{"compound": "Co2YGe2", "space_group": "I4/mmm, #139", "method": "PBEsol", "atomic volume [Å³/atom]": 15.2}
{"compound": "Hf3TiAl2C2", "space_group": "P-3m1", "system": "+1.5% biaxial strain in the (0001) plane", "method": "rSCAN", "D(E) averaged from about 0.4 eV below to about 0.4 eV above EF [states/eV per atom]": 0.308}
{"compound": "SnNiAg2", "space_group": "Fm-3m, #225", "method": "r2SCAN", "D(E) averaged from about 0.2 eV below to about 0.2 eV above EF [states/eV per atom]": 0.465, "Fermi velocity averaged over the Fermi surface [10⁵ m/s]": 7.076}
{"compound": "ordered Sn0.5Ge0.5N", "space_group": "Ima2, #46", "system": "biaxially strained by +3% in the (010) plane", "method": "PBEsol", "me* [m0]": 0.27}
{"compound": "VBiC2", "space_group": "P63mc, #186", "system": "biaxially strained by -2.4% in the (0001) plane", "method": "SevenNet-0+D3(BJ) (machine-learned potential)", "remark": "doubtful: it relaxed to a cell whose proportions differ from the given one's by over 8%", "atomic volume [Å³/atom]": 14.2}
{"compound": "PdMnGe", "space_group": "P-62m, #189", "system": "NSP calculation", "method": "revPBE", "calculated energy band gap [eV]": 0.00}
{"compound": "MoP", "space_group": "I41md", "method": "PET-OMat-S (machine-learned potential)", "formation energy per atom [eV per atom]": -0.64}
{"compound": "ordered Sn0.5Si0.5C", "space_group": "P63mc, #186", "method": "B3LYP", "calculated energy band gap [eV]": 3.06}
{"compound": "V3Sn", "space_group": "P63/mmc", "system": "on the lattice of Ti3Sn", "method": "r2SCAN", "D(E) averaged from about 0.2 eV below to about 0.2 eV above EF [states/eV per atom]": 1.234}
{"compound": "ordered In0.75Al0.25N", "space_group": "Pc, #7", "system": "biaxially strained by +1% in the (001) plane", "method": "r2SCAN", "length of lattice vector a [Å]": 5.609, "b lattice parameter [Å]": 6.960, "c-axis length [Å]": 5.866, "density ρ [g/cc]": 6.199, "average nearest-neighbor distance [Å]": 2.027, "smallest first-neighbour distance of indium [Å]": 2.127}
{"compound": "Ge6SeTe5", "space_group": "Cm", "method": "PBEsol", "Hill shear modulus [GPa]": 32.73, "VRH-averaged elastic modulus E [GPa]": 79.14, "Voigt-Reuss-Hill Poisson ratio ν_VRH": 0.209, "longitudinal wave velocity of the polycrystalline aggregate [km s⁻¹]": 3.762, "polycrystalline transverse sound velocity [km s⁻¹]": 2.282}
{"compound": "sodium orthostannate (Na4SnO4)", "space_group": "P-1, #2", "method": "HSE06@PBE", "calculated energy band gap [eV]": 3.76}
{"compound": "ordered TlInI0.5Cl0.5Br", "space_group": "P4mm, #99", "system": "-2.4% strain applied along the [110] axis", "method": "HSE06@PBE", "calculated Eg (direct) [eV]": 2.012}
{"compound": "TiSiTaC3", "space_group": "C222, #21", "method": "PBE", "density ρ [g/cc]": 6.393, "average nearest-neighbor distance [Å]": 1.973, "length of lattice vector a [Å]": 4.713, "b lattice parameter [Å]": 13.62, "c-axis length [Å]": 4.741}
{"compound": "Cr3VB3C", "space_group": "Amm2, #38", "system": "biaxially strained by -0.8% in the (001) plane", "method": "PBEsol", "longest center-to-vertex distance in the V coordination polyhedron [Å]": 2.289, "strain component in the direction normal to (001) [%]": 0.512}
{"compound": "NbHf3N4", "space_group": "C2/m, #12", "system": "biaxially strained by +1.2% in the (010) plane", "method": "PBE", "atomic volume [Å³/atom]": 11.8}
{"compound": "nickel selenite (NiSeO3)", "space_group": "Pnma, #62", "method": "PBE+U", "length of lattice vector a [Å]": 5.943, "b lattice parameter [Å]": 7.637, "c-axis length [Å]": 5.011}
{"compound": "iron (Fe)", "space_group": "Im-3m, #229", "system": "biaxially strained by +0.8% in the (001) plane", "method": "WC", "total magnetic moment per atom [μB/atom]": 2.03, "experimental value": "unstrained Fe (bcc, Im-3m): saturation moment per atom 2.2 μB (0 K)"}
{"compound": "cuprite cuprous oxide", "method": "PBEsol+SOC", "Voigt-Reuss-Hill Poisson ratio ν_VRH": 0.479, "longitudinal wave velocity of the polycrystalline aggregate [km s⁻¹]": 4.681, "polycrystalline transverse sound velocity [km s⁻¹]": 0.930, "Debye characteristic temperature from elastic data [K]": 136.2, "experimental value": "Poisson's ratio 0.455 (Cu2O type, Hill average from single-crystal elastic constants, ultrasonic pulse), longitudinal speed of sound 4.5 km/s (single crystal), Debye temperature 185 K (cuprite, low-temperature limit)"}
{"compound": "MnP-type nickel germanide", "system": "+2% strain applied along the [010] axis", "method": "PBE", "atomic volume [Å³/atom]": 13.8, "experimental value": "unstrained NiGe (Pnma): volume 13.40 Å³/atom (diffraction)"}
{"compound": "Ta3W4", "space_group": "R3", "system": "+3% shear strain between [1-100] and [11-20]", "method": "EAM (force field)", "elastic strain energy [meV/atom]": 5.510, "shearing stress (τ) [GPa]": 3.580}
{"compound": "MoVN2", "space_group": "P-3m1, #164", "method": "r2SCAN", "length of lattice vector a [Å]": 2.805, "c-axis length [Å]": 5.469, "density ρ [g/cc]": 7.795, "average nearest-neighbor distance [Å]": 2.091}
{"compound": "SbB2N3", "space_group": "C2/m", "method": "PBEsol", "average nearest-neighbor distance [Å]": 1.559, "b lattice parameter [Å]": 2.692, "c-axis length [Å]": 10.44, "lattice parameter β (conventional cell) [deg]": 124.8, "⟨dNN⟩ (Sb site, 5-fold coordination) [Å]": 2.307}
{"compound": "ordered Sn0.5Ge0.5", "space_group": "P63mc, #186", "method": "rev-vdW-DF2", "atomic volume [Å³/atom]": 30.2}
{"compound": "CoVSi", "space_group": "F-43m, #216", "method": "LDA", "calculated Eg (direct) [eV]": 0.956}
{"compound": "α′-Ag3In", "space_group": "Pm-3m", "method": "LAK", "atomic volume [Å³/atom]": 20.5, "experimental value": "volume 17.79 Å³/atom (diffraction)"}
{"compound": "Sn2InAgLi4", "space_group": "R-3m, #166", "system": "+1.5% strain applied along the [11-20] axis", "method": "LDA", "D(E) averaged from about 0.2 eV below to about 0.2 eV above EF [states/eV per atom]": 0.332}
{"compound": "Au2MgP", "space_group": "Pnma, #62", "system": "using the MgNi2P cell parameters", "method": "AM05", "D(E) averaged from about 0.4 eV below to about 0.4 eV above EF [states/eV per atom]": 0.267}
{"compound": "Al3Cu3Ru2", "space_group": "P-6m2, #187", "method": "PBE", "atomic volume [Å³/atom]": 14.7}
{"compound": "ordered Ti0.75Hf0.25", "space_group": "P63/mmc, #194", "method": "r2SCAN", "formation energy per atom [eV per atom]": 0.02}
{"compound": "MnRb2Se2", "space_group": "Ibam, #72", "system": "using the Rb2MnS2 cell parameters", "method": "PBE", "average nearest-neighbor distance [Å]": 2.846, "⟨dNN⟩ (Se site, 2-fold coordination) [Å]": 2.529}
{"compound": "B20 manganese monosilicide", "system": "-0.8% strain applied along the [111] axis", "method": "PET-OMat-S (machine-learned potential)", "atomic volume [Å³/atom]": 11.5, "experimental value": "unstrained MnSi (P213): volume 11.82 Å³/atom (diffraction)"}